At the RPBE+D3 level, ordered Ga₀.₅Al₁.₅O₃ in R3 (uniaxial strain ε = +3% along [0001]) shows a calculated band gap of 4.72 eV. In the lab, Ga0.5Al1.5O3 (alloy, R-3c) shows a band gap of 7.88 eV (film, XPS energy-loss onset).
According to PET-OMat-S (machine-learned potential), Mg₃SSe₂ in I4̄m2 has a bulk modulus of 48 GPa.
According to RPBE, ZnTe in P6₃mc has a calculated band gap of 1.07 eV. Experimentally, ZnTe (F-43m) has a band gap of 2.39 eV (2 K).
According to PET-OMAD-S (machine-learned potential), AuBiS2 in P3m1 has a volume of 26.2 Å³/atom.
At the DFT-PBEsol level, Ge5SnSiC5 in Pm shows a lattice constant a of 6.157 Å, a lattice constant b of 3.250 Å, a lattice constant c of 8.335 Å, a density of 5.678 g/cm³, a mean distance to the nearest neighbour of 1.930 Å and a β of the conventional cell of 91.66 °.
At the PBE+D3(BJ) level, NbO₂ in R3̄m shows a lowest optical phonon at the zone centre (negative if imaginary) of 197.2 cm⁻¹.
According to PET-MAD-S 1.6 (machine-learned potential), half-Heusler HfPtGe has a longitudinal speed of sound in a polycrystal of 4.204 km/s, a transverse speed of sound in a polycrystal of 2.062 km/s and an elastic Debye temperature of 257.8 K.
At the DFT-PBEsol level, a sheet of ScGeInTe₄ shows a density of states within about 0.2 eV of the Fermi level of 0.448 states/eV per atom.
According to DFT-PBEsol, MgZn₂SSe₂ in P3̄m1 has a calculated band gap of 0.00 eV.
At the MACE-MPA-0 (machine-learned potential) level, InGaZnO₄ in R3m (+1% biaxial strain parallel to (0001)) shows an energy relative to the unstrained cell of 1.783 meV/atom and a mean in-plane stress, positive in tension of 2.306 GPa.
At the HSE06@PBE level, ordered In₀.₅Ga₀.₅AlO₃ in R3 (under 4 GPa pressure) shows a calculated smallest direct gap of 4.987 eV.
According to PBE+D3(BJ), WSSe in P3m1 has a volume of 18.6 Å³/atom.
According to DFT-PBEsol, ilmenite-type LiAsO₃ (+0.8% biaxial strain parallel to (0001)) (remark: without LO-TO splitting) has a highest zone-center phonon frequency of 706 cm-1.
According to PET-MAD-S 1.6 (machine-learned potential), rock-salt InSb has a volume of 28.1 Å³/atom. Experiment gives InSb (F-43m) a volume of 33.85 Å³/atom (diffraction).
According to DFT-r2SCAN, TaMo₃Te₈ in P6̄m2 (remark: doubtful) has a density of states within about 0.4 eV of the Fermi level of 0.228 states/eV per atom.
At the DFT-PBE level, ordered Ge₀.₂₅Si₀.₇₅ in Pmn2₁ shows a volume of 21.2 Å³/atom.